Simulation summary

| formula | space group | functional | average volume per atom [Å³ per atom] | expt. |
|---|---|---|---|---|
| orthorhombic La3PaS7 | Cmcm, orthorhombic | r²SCAN+rVV10 | 27.2 | - |
| cubic HfNbFe2 | Fm-3m, cubic | DFT (r2SCAN) | 15.0 | - |
| Mg5NiPt4 | P4/mmm | DFT (r2SCAN) | 15.1 | - |
| orthorhombic Ba2BiAlS5 | Cmc21, orthorhombic | r²SCAN+rVV10 | 26.5 | - |
| cubic Rb6OSI2 | Fm-3m, cubic | r²SCAN+rVV10 | 40.0 | - |
| monoclinic Ca4Pt4Si3 | C2/c, monoclinic | DFT (r2SCAN) | 19.8 | - |
| monoclinic Ba4Se2IBr | P2/m, monoclinic | r²SCAN+rVV10 | 37.1 | - |
| trigonal SrGa2Si2 | P-3m1, trigonal | DFT (r2SCAN) | 22.4 | - |
| tetragonal Ti3PdC | I4/mcm, tetragonal | DFT (r2SCAN) | 14.2 | - |
| monoclinic Zr4Ir2In5 | P2/m, monoclinic | DFT (r2SCAN) | 21.3 | - |
| monoclinic Ag3GaSe3 | P21/c, monoclinic | DFT (r2SCAN) | 23.2 | - |
| tetragonal Lu2Au2In | P4/mbm, tetragonal | DFT (r2SCAN) | 22.1 | - |
| Yb6Cu16Al7 | Fm-3m | DFT (r2SCAN) | 15.7 | - |
| monoclinic La2YSb3 | C2/m, monoclinic | r²SCAN+rVV10 | 33.0 | - |
| orthorhombic K2AgBi | Cmcm, orthorhombic | r²SCAN+rVV10 | 34.7 | K2AgBi (C2221): volume 35.01 Å³/atom (diffraction) |
| Mg7Bi5 | C2/m | r²SCAN+rVV10 | 28.2 | - |
| Sc4Ru2PdCu | R-3m | DFT (r2SCAN) | 16.7 | - |
| monoclinic LaIn2AlSe6 | C2/c, monoclinic | r²SCAN+rVV10 | 28.3 | - |
| tetragonal Ti2Fe5GaB2 | P4/mbm, tetragonal | DFT (r2SCAN) | 10.8 | - |
| KCuSbI6 | C2 | r²SCAN+U+rVV10 | 41.0 | - |
| Fe2GeS4 | Pnma | DFT (r2SCAN) | 18.7 | - |
| orthorhombic Ba2Si | Pnma, orthorhombic | DFT (r2SCAN) | 38.6 | - |
| cubic TaRuRhAl | F-43m, cubic | DFT (r2SCAN) | 14.7 | - |
| NbIr2Te6 | C2/m | r²SCAN+rVV10 | 25.4 | - |